formula  space group  theory  average volume per atom [A^3/atom]  experimental value
gahnite (ZnAl2O4)  -  r2SCAN  9.4  volume 9.46 Å³/atom (diffraction)
α-Sb2Te3  -  PET-OMat (a learned potential that was trained on PBE), at its own relaxed structure and not DFT's  36.2  volume 31.97 Å³/atom (302 K, diffraction)
galena (PbS)  Fm-3m  revTPSS  26.5  volume 26.06 Å³/atom (250 K, diffraction)
half-Heusler HfCoSb  -  PBE  18.6  -
rock salt BaSe  Fm-3m  optB88-vdW  36.3  volume 35.94 Å³/atom (diffraction)
Pb2O3 (lead oxide)  P21/c  rev-vdW-DF2  15.8  volume 15.28 Å³/atom (diffraction)
AlI3  P21/c  vdW-DF-cx  40.3  volume 41.17 Å³/atom (diffraction)
defect chalcopyrite ZnIn2Te4  -  B3LYP  36.9  -